Computed values

formula  space group  system  method  remark  result  expt.
chalcopyrite ZnGeAs2  -  under uniaxial strain of +0.5% in the [001] direction  LDA  -  strain energy 0.134 meV/atom; uniaxial tensile stress (negative in compression) 0.387 GPa  -
Co2P  Fm-3m  +0.75% (001) biaxial strain  PBEsol  -  lowest optical-branch frequency at the BZ center (negative for an imaginary mode) 299.2 cm-1  -
Rb4Br3Cl  Im-3m  -  r2SCAN+D4  -  C44 8.57 GPa; Hill-averaged Poisson ratio 0.252; polycrystalline longitudinal sound velocity 2.958 km/s; polycrystalline transverse sound velocity 1.704 km/s; θ_D from the mean sound velocity 174.6 K  -
4H-SiC  -  under uniaxial strain of +2.4% in the [1-100] direction  Vashishta (force field)  -  strain energy 5.901 meV/atom; uniaxial tensile stress (negative in compression) 7.540 GPa  -
Li2GaAlO4  C2/m  +1% biaxial strain in the (001) plane  PBE  -  calculated direct band gap 4.655 eV  -
KBr2Cl  P4/mmm  -  PBEsol  -  effective mass of electrons 0.27 m₀  -
NbS2  -  two-dimensional crystal, in the unit cell of VS2  r²SCAN  -  DOS within ~0.2 eV of E_F 0.779 states/eV per atom  -
Ni3Co2Si10  I4/mmm  -  PBEsol  -  V/N 12.7 Å^3/atom  -
Ti3HfSi3Ge  Pm  -  PBEsol  -  average of the 12 shortest interatomic distances from the Hf site 2.926 Å  -
W3HfC4  P-43m  -  RPBE  doubtful: it includes the strain energy of another functional's geometry  formation enthalpy 0.20 eV atom⁻¹  -
Sn2BiKO6  Amm2  under uniaxial strain of +2% in the [010] direction  PBE  -  V/N 14.4 Å^3/atom  -
LaTaO4  P-4m2  -  PBE  -  V/N 12.8 Å^3/atom  LaTaO4 (Cmc21): volume = 13.72 Å³/atom (diffraction)
Co3Ru2PtSi3  Amm2  -  PBEsol  -  V/N 12.7 Å^3/atom  -
FeBN2  P-6m2  -  LDA  -  total density of states (TDOS) at E_F 0.371 states/eV per atom; mean Fermi speed 3.522 10⁵ m/s  -
GeSb2S4  -  two-dimensional crystal, uniaxially strained in-plane by -2.4%, normal to a shortest lattice vector  rev-vdW-DF2  -  nearest-neighbor distance averaged over all atoms 2.631 Å; height difference Δz between the highest and lowest atoms 10.15 Å; shortest S–X distance (X in the first shell) 2.471 Å; d_max from S to its first coordination shell 2.887 Å; in-plane transverse strain 0.827 %  -
MgSnN2  P3m1  on the lattice of MgGeN2  PBEsol  -  lowest optical-branch frequency at the BZ center (negative for an imaginary mode) 83.32 cm-1  -
Zn4MgO5  I-4m2  -  r²SCAN  -  calculated energy band gap 1.55 eV  Mg0.2Zn0.8O (wurtzite, P63mc): band gap = 3.58 eV (film, 300 K, UV-Vis transmittance and reflectance)
AuCuO2  R-3m  at 2 GPa  PBE  -  DOS within ~0.2 eV of E_F 0.780 states/eV per atom; mean Fermi speed 2.803 10⁵ m/s; spin polarization near E_F 10.66 %; largest local magnetic moment (spin contribution) 0.543 μB  -
TaMnRuAl  F-43m  -1.5% biaxial strain in the (001) plane  PBE  -  magnetic moment per atom 0.24 Bohr magnetons per atom  -
AlIn6As5Sb2  Cm  -  PBEsol  -  formation enthalpy -0.17 eV atom⁻¹  -
CrTa2C3  Immm  -1% (001) biaxial strain  PBEsol  -  calculated energy band gap 0.00 eV  -
AlTiC2  P4/mmm  -  PBEsol  -  formation enthalpy -0.10 eV atom⁻¹  -
MgCd2ZnS4  P3m1  -  PBE  -  effective mass of electrons 0.16 m₀  -
ThTc2Si2  I4/mmm  -  optB86b-vdW  -  V/N 17.7 Å^3/atom  -